We ran RPBE+D3 on the (110) facet of rock-salt magnesium oxide (d_slab = 13.4 Å) and found that its ionization potential (IP) is 4.5 eV. Experimentally, MgO (Fm-3m) has an ionisation energy of 6.7 eV (MIES). When the (100) facet of monoclinic InSc2N3 (C2/m) (d_slab = 20.4 Å) is calculated with DFT (PBE), the ionization potential (IP) is 3.9 eV. We ran PBE0@PBE on the (010) facet of monoclinic Ga3PAsSb (Cm) (d_slab = 4.1 Å) and found that its ionization potential (IP) is 5.9 eV. When a sheet of rhombohedral SnSb2S2Te2 (R3m) (1L nanosheet) is calculated with hybrid DFT (HSE06) (remark: doubtful), the ionization potential (IP) is 4.7 eV. When the (11-20) surface of Al2O3 (R3m) (4.5 Å film) is calculated with DFT (PBEsol), the ionization potential (IP) is 6.4 eV. When the (001) facet of scheelite-type barium tungstate (d_slab = 12.9 Å) is calculated with PW91, the ionization potential (IP) is 7.0 eV. When a sheet of trigonal SnSSe (P3m1) (1L nanosheet) is calculated with HSE03 (remark: doubtful), the ionization potential (IP) is 6.7 eV. We ran vdW-DF-cx on a sheet of ZrNCl (R-3m) (2 layers) and found that its ionization potential (IP) is 6.6 eV. We ran PBEsol+D3(BJ) on the (10-10) facet of wurtzite gallium antimonide (P63mc) (d_slab = 3.7 Å) and found that its ionization potential (IP) is 4.8 eV. Experiment gives GaSb (F-43m) an ionisation energy of 4.8 eV (photoemission threshold). When a sheet of orthorhombic Sb2Se3 (antimony selenide) (Pnma) (layer count 2) is calculated with PBE+D3(BJ), the ionization potential (IP) is 5.0 eV. In experiments on Sb2Se3 (orthorhombic, Pbnm setting, Pnma), the ionisation energy is 5.13 eV ((100) face, XPS valence band edge and secondary electron cut-off). We ran HSEsol on the (001) facet of tetragonal Mg4Sb2O (I4/mmm) (d_slab = 14.4 Å) and found that its ionization potential (IP) is 4.6 eV. We ran DFT (PBE) on the (101) surface of Bi2O2Te (I4/mmm) (3.8 Å film) and found that its ionization potential (IP) is 4.6 eV. We ran hybrid DFT (HSE06) on Hg substituting for Ga in a sheet of InGaTe2 (1 in 9) and found that its ionization potential (IP) is 5.5 eV. We ran HSE06@PBE on the (110) facet of zinc-blende gallium phosphide (d_slab = 5.8 Å) and found that its ionization potential (IP) is 5.9 eV. In experiments on it, the ionisation energy is 6.01 eV ((110) face). We ran hybrid DFT (HSE06) on a sheet of Pt3Se4S2 and found that its ionization potential (IP) is 6.4 eV. When the (11-20) facet of rhombohedral Al2PAs (R3m) (d_slab = 9.9 Å) is calculated with revPBE, the ionization potential (IP) is 5.4 eV. When the (0001) surface of β-Sn3N4 (P63/m) (3.4 Å film) is calculated with DFT (r2SCAN), the ionization potential (IP) is 6.3 eV. When Sn3N4 (Fd-3m) is measured, the ionisation energy is 5.9 eV (film). When a (001) film of AlN (aluminum nitride) (around 10 angstroms thick, outermost aluminum swapped out for scandium) is calculated with DFT-LDA, the ionization potential (IP) is 2.9 eV. When the (10-10) facet of greenockite (cadmium sulfide) (d_slab = 3.6 Å) is calculated with DFT (PBEsol), the ionization potential (IP) is 5.7 eV. When CdS (P63mc) is measured, the ionisation energy is 7.26 eV (photoemission). We ran DFT (r2SCAN) on a sheet of GeCrTe3 (R-3) (2 layers) and found that its ionization potential (IP) is 5.2 eV. We ran DFT (PBE) on the (11-20) facet of trigonal Al2LiNaS4 (P3m1) (d_slab = 5.8 Å) and found that its ionization potential (IP) is 5.8 eV. We ran DFT (PBE) on the (100) surface of B-type Sc2O3 (C2/m) (10.8 Å film) and found that its ionization potential (IP) is 5.7 eV. We ran DFT (PBE) on a (110) film of SiO2 (silica) (around 11 angstroms thick, outermost oxygen swapped out for selenium) and found that its ionization potential (IP) is 6.2 eV. We ran DFT (PBEsol) on the (10-10) facet of trigonal Ca2BaF6 (P-3m1) (d_slab = 14.0 Å) and found that its ionization potential (IP) is 6.8 eV.